Computed values

compound & space group & system & theory & remark & result & lab value \\
\hline
La2IrAu3Ga4 intermetallic & P-4m2 & - & BEEF-vdW & - & electronic density of states near the Fermi level (within about 0.4 eV) 0.583 states/eV per atom & - \\
MoPtPd intermetallic & - & thin film exposing the (110) face, thickness t ≈ 11 Å (ordered-cell indices), Au substitution at the outermost Pd sites & HSEsol & - & calculated VBM–CBM gap 0.00 eV & - \\
Zr2Co2Au intermetallic & P4/mbm & - & EAM (force field) & doubtful: it relaxed to a cell whose proportions differ from the given one's by over 8%; without LO-TO splitting & highest Γ-point phonon frequency 276 1/cm & - \\
FeCoNi2 intermetallic & P-3m1 & (11-20) surface, 7.4 Å thick film & PBEsol & - & surface energy σ 2.78 J/m2 & - \\
Pt2NiAl3 intermetallic & R3m & - & OFR2 & doubtful: it includes the strain energy of another functional's geometry & heat of formation -0.67 eV/atom & - \\
Pd4AgZn5 intermetallic & P4/mmm & Mg_Ag defect, sublattice concentration 1/4 & r2SCAN & - & electronic density of states near the Fermi level (within about 0.4 eV) 0.261 states/eV per atom & - \\
Pt3Au & C2/m & Ag substituting for Au, 1 in 9 & SG4 & doubtful: it includes the strain energy of another functional's geometry & energy of substitution -0.20 eV & - \\
rubidium zinc phosphide (RbZn4P3) & R-3m & S_P defect (4-fold site), sublattice concentration 1/12 & HSE06 & - & calculated energy gap between occupied and unoccupied states 0.000 eV & - \\
silver tin antimonide (Ag4SnSb) & P4/mmm & (101) surface, 13.6 Å thick film & HSE06 & - & E_vac − EF 4.34 eV & - \\
iron palladium platinum telluride (Fe2PdPtTe8) & C2/m & - & PBEsol & - & mean atomic volume 23.0 Å^3/atom & - \\
WO3 (tungsten(VI) oxide) & Cc & - & r2SCAN & - & mean atomic volume 13.6 Å^3/atom & WO3 (P21/c): volume = 13.22 Å³/atom (diffraction) \\
lanthanum manganese aluminum sulfide (La3MnAlS7) & P63 & - & r2SCAN & not the ground state & maximum local spin moment 4.403 μ_B & - \\
Ba2SH2 & P-3m1 & - & PET-OMAD-S (machine-learned potential) & - & modulus of rigidity (Hill average) 17.50 GPa; Young's modulus (Voigt–Reuss–Hill average) 45.14 GPa; elastic modulus C11 58.53 GPa; elastic modulus C12 21.75 GPa; elastic modulus C13 26.15 GPa; elastic modulus C33 57.21 GPa & - \\
CoPdNi2 intermetallic & P4/mmm & (110) surface, 3.6 Å thick film & PBEsol+DMFT & - & max. long-lived d moment (PM state) 1.780 μ_B; highest instantaneous on-site magnetic moment of the d electrons 1.922 μ_B & - \\
AcZn2PN4 & I-42m & neutral He interstitial, 32-atom cell, from the pure elements & PBEsol & - & defect formation enthalpy ΔHf 1.95 eV & - \\
calcium cobalt oxide (Ca3Co2O6) & R-3c & Pt_Co defect (site 1 of 2), sublattice concentration 1/8 & r2SCAN & - & energy of substitution 2.13 eV & - \\